Computed values

DFT-HSE06 run on Mo2CrFrO8 in P-3m1 finished: largest sphere-integrated Cr moment magnitude = 2.40 μB
DFT-HSE06 run on 6H-MoCr2Ba3O9 finished: largest sphere-integrated Cr moment magnitude = 2.36 μB
DFT-HSE06 run on FeNaCl5 in C2/c finished: largest sphere-integrated Fe moment magnitude = 3.64 μB
DFT-HSE06 run on HgIrBr6 in C2/m finished: largest sphere-integrated Ir moment magnitude = 0.51 μB, largest sphere-integrated Br moment magnitude = 0.11 μB
DFT-HSE06 run on AuCoTe4 in P2/m finished: largest sphere-integrated Co moment magnitude = 0.80 μB, largest sphere-integrated Te moment magnitude = 0.11 μB
DFT-HSE06 run on BaSrMgNbO6 in F-43m finished: largest sphere-integrated O moment magnitude = 0.18 μB
DFT-HSE06 run on TlCoCrF6 in Cm finished: largest sphere-integrated Co moment magnitude = 2.65 μB, largest sphere-integrated Cr moment magnitude = 2.41 μB
DFT-HSE06 run on FeF3 in Pm-3m finished: largest sphere-integrated Fe moment magnitude = 4.12 μB [experimental value: FeF3 (Fd-3m): ordered moment = 3.32 μB (for Fe, by neutron scattering)]
DFT-HSE06 run on elpasolite ULiCs2Cl6 finished: largest sphere-integrated U moment magnitude = 2.71 μB
DFT-HSE06 run on PaHCl in R-3m finished: largest sphere-integrated Pa moment magnitude = 0.54 μB
DFT-HSE06 run on RePO5 in C2/c finished: largest sphere-integrated Re moment magnitude = 0.56 μB, largest sphere-integrated O moment magnitude = 0.11 μB
DFT-HSE06 run on PtPbKBr6 in P1 finished: largest sphere-integrated Pt moment magnitude = 0.51 μB, largest sphere-integrated Br moment magnitude = 0.16 μB